DFT results

compound & space group & case & theory & remark & result & measured \\
\hline
Ta4Mn5CoAl2 & C2/m & - & DFT-r2SCAN & - & energy of the FM state above the lowest magnetic order (collinear or noncollinear) 87 meV per magnetic atom & - \\
PdGeS3 & Pnnm & - & rev-vdW-DF2 & - & theoretical energy band gap 1.23 eV & - \\
Mn2SiO5 & I41/a & - & DFT-r2SCAN & - & ρ_calc 4.10 g/cc; decomposition energy ΔE_d (compound minus competing phases) 78 meV/atom; cohesive energy per atom 5.52 eV/atom & - \\
Sc2GeS5 & P21/c & - & r2SCAN+rVV10 & - & magnetic moment 0.00 Bohr magnetons per atom & - \\
In4As2S3 & P63/mmc & - & r2SCAN+rVV10 & - & magnetic moment 0.00 Bohr magnetons per atom & - \\
Si2CO2 & P21 & - & r2SCAN+rVV10 & - & E_form -1.64 eV/atom & - \\
ordered Sn0.6Ge0.4 & C2 & - & DFT-r2SCAN & - & magnetic moment 0.00 Bohr magnetons per atom & - \\
PtTiSF6 & C2221 & - & r2SCAN+U+rVV10 & - & E_form -2.55 eV/atom & - \\
NiTeO4 & P21/c & start: HSE06 & DFT (HSE06) & - & energy gap E_g of the HSE06 starting point for one-shot GW 2.67 eV & - \\
Y2BeSi2 & Amm2 & - & DFT-r2SCAN & - & magnetic moment 0.04 Bohr magnetons per atom & - \\
magnesium scandium sulfide (MgSc2S4) & Cm & - & DFT-HSE06 & - & theoretical min. direct gap 1.95 eV & MgSc2S4 (Fd-3m): band gap 3.0 eV (powder, 300 K, optical) \\
boron subarsenide (B6As) & Cmce & - & r2SCAN+rVV10 & - & ρ_calc 3.42 g/cc; decomposition energy ΔE_d (compound minus competing phases) -179 meV/atom; cohesive energy per atom 6.05 eV/atom & B6As (boron carbide type, rhombohedral, R-3m): density 3.583 g/cm³ (300 K, X-ray) \\
Ir2MnSn & I-4m2 & - & DFT-r2SCAN & - & ρ_calc 14.95 g/cc; decomposition energy ΔE_d (compound minus competing phases) 225 meV/atom; cohesive energy per atom 5.32 eV/atom; total density of states (TDOS) at E_F 0.79 per eV per atom & - \\
Mn2TiSn & Fm-3m & - & DFT-r2SCAN & - & ρ_calc 7.07 g/cc; decomposition energy ΔE_d (compound minus competing phases) -36 meV/atom; cohesive energy per atom 3.83 eV/atom; total density of states (TDOS) at E_F 0.64 per eV per atom & - \\
SrCuN & P42/mmc & - & DFT-r2SCAN & - & E_form -0.53 eV/atom & - \\
CrRhAs & P-62m & - & DFT-r2SCAN & - & bulk elastic modulus 161 GPa & - \\
Ba2Ag2WTe5 & R-3m & - & DFT-r2SCAN & - & ρ_calc 6.51 g/cc; decomposition energy ΔE_d (compound minus competing phases) 263 meV/atom; cohesive energy per atom 3.58 eV/atom; total density of states (TDOS) at E_F 0.37 per eV per atom & - \\
CuFeInO4 & P2/m & - & HSE06+D3 & - & V/N 11.4 Å³ per atom & - \\
In2SiS5 & Cmc21 & - & r2SCAN+rVV10 & - & ρ_calc 3.58 g/cc; decomposition energy ΔE_d (compound minus competing phases) 55 meV/atom; cohesive energy per atom 3.90 eV/atom & - \\
(001) WFe4SiB2 surface & I4/mcm & - & DFT-r2SCAN & - & vacuum work function 4.99 eV & - \\
CuGaGeP3 & I-42d & - & r2SCAN+rVV10 & - & V/N 19.0 Å³ per atom & - \\
HfCr4C5 & P63/mmc & - & DFT-r2SCAN & - & shear modulus 207 GPa; modulus of elasticity in tension 511 GPa & - \\
(110) MnFeCo2 surface & Fm-3m & - & DFT-r2SCAN & - & vacuum work function 4.71 eV & - \\
stannite copper magnesium tin sulfide & - & - & r2SCAN+rVV10 & - & bulk elastic modulus 74 GPa & - \\
Ca3CoO4 & Pmmm & - & DFT-r2SCAN & - & V/N 12.7 Å³ per atom & - \\
TaCoSi2 & Pbam & - & DFT-r2SCAN & the magnetic order is undecided & maximum local moment m_max 0.37 μ_B; J_s 0.06 T; spin polarization ratio at the Fermi energy (absolute value) 14 %; lowest energy among non-FM spin configurations, referenced to FM 2 meV per magnetic atom & - \\
MnZrN2 & P3m1 & - & DFT-r2SCAN & - & energy lowering from the trial's own spin structure to the most stable one found, whether collinear or non-collinear 26.5 meV per magnetic atom; frozen-geometry noncollinear (NCL) energy gain 37.1 meV per magnetic atom; relative spin angle θ for the closest neighbors that are not collinear 120 degrees; energy gain of noncollinear order over the lowest collinear state 26.5 meV per magnetic atom; energy gain of noncoplanar order over the lowest coplanar or collinear state 0.0 meV per magnetic atom; energy of the FM state above the lowest magnetic order (collinear or noncollinear) 357 meV per magnetic atom & - \\
Cu2HgSe2 & P21/c & - & r2SCAN+rVV10 & - & V/N 20.8 Å³ per atom & - \\
Ti3Fe4Ge & Im-3m & double counting: fixed, bands: pbesol, kelvin: 600 & PBEsol+DMFT at 600 K with a fixed double counting, paramagnetic & - & paramagnetic DMFT band gap 0.0 eV; DMFT mass renormalization 1.31; DMFT electronic specific heat coefficient per formula unit 3.3 mJ/(mol K²); largest persistent on-site moment along one axis in the paramagnetic DMFT solution 0.07 μ_B; max. local √⟨m_z²⟩ (DMFT) 1.66 μ_B & - \\
PtInGaSe5 & C2/c & no spin & r2SCAN+rVV10 & - & ρ_calc 6.93 g/cc; cohesive energy per atom 3.71 eV/atom & - \\
LaAl & Cmcm & - & the learned potential PET-MAD, at its own relaxed structure and not DFT's & - & V_0 (MLIP-relaxed structure) 26.47 Å³ per atom; ML-potential energy of formation for structures optimised with the same potential -0.455 eV/atom; MLIP energy above competing phases (MLIP-relaxed structures) -14 meV/atom & - \\
Mg4ScPS4 & Cm & - & DFT-r2SCAN & - & ρ_calc 2.76 g/cc; cohesive energy per atom 4.21 eV/atom & - \\